Y5ScWO12 (space group P1) was studied in r²SCAN+rVV10, where its energy of mixing from Sc6WO12 and Y6WO12 in the R-3 structure equals 5.779 meV/atom. Within r2SCAN, ZnPb2Se3 (space group P-3m1) is found to have a lowest optical phonon at the zone centre (negative if imaginary) of -41.24 cm⁻¹. SrSi2-type BaSi2 was studied in PET-OMat-S (machine-learned potential), where its lowest optical phonon at the zone centre (negative if imaginary) equals 53.45 cm⁻¹. V3Fe (space group Pm-3n) was studied in PBEsol, where its volume equals 12.1 Å³/atom. In4AlAs2Sb3 (space group Cm) was studied in r²SCAN+rVV10, where its calculated band gap equals 0.28 eV. Within SevenNet-0 (machine-learned potential), K3F2Br (space group Immm) (+4.5% uniaxial strain along [100]) (remark: without LO-TO splitting) is found to have a top optical phonon of 211 cm-1. Cu7Te (space group Fm-3m) (on the lattice of Pd7Te) was studied in PBEsol, where its mean distance to the nearest neighbour equals 2.786 Å and its mean distance from the Cu site to its 12 nearest neighbours equals 2.786 Å. Within TASK, TlGaF4 (space group P4/mmm) is found to have a hole mass (harmonic mean over directions) of 1.228 m_e. Within PBEsol, Sc2YN3 (space group Immm) is found to have a volume of 12.3 Å³/atom. Sr4As (space group Pm-3m) was studied in PBEsol (remark: doubtful: the average over energy may be far from the value at the Fermi level itself, and can even change the other way), where its density of states within about 0.2 eV of the Fermi level equals 1.187 states/eV per atom. Ba2BeN2 (space group I4/mmm) (uniaxially strained by -0.75% along [100]) was studied in PBEsol+D3(BJ) (remark: without LO-TO splitting), where its top optical phonon equals 1213 cm-1. η-Ti3N2 (space group R-3m) (pressurized to 4.5 GPa) was studied in HSE06 (remark: without LO-TO splitting), where its top optical phonon equals 586 cm-1. Cs4HgP2 (space group R-3m) was studied in PBEsol+D3(BJ), where its energy of formation equals -0.49 eV/atom. CdZnSSe (space group P-4m2) was studied in evGW0@r²SCAN, where its calculated smallest direct gap equals 2.312 eV. In experiments on Cd0.5Zn0.5S0.5Se0.5 (wurtzite, P63mc), the band gap is 2.43 eV (film, 300 K, optical transmission). Within PET-OMat-S (machine-learned potential), Ga3Al3P2Sb4 (space group P3m1) (uniaxially strained by +1.5% along [11-20]) is found to have an energy relative to the unstrained cell of 1.332 meV/atom and a uniaxial stress, positive in tension of 1.093 GPa. Within WC, AuPbBi (space group P3m1) (on the lattice of AuSnBi) is found to have a density of states within about 0.2 eV of the Fermi level of 0.471 states/eV per atom and a mean Fermi velocity of 10.87 10⁵ m/s.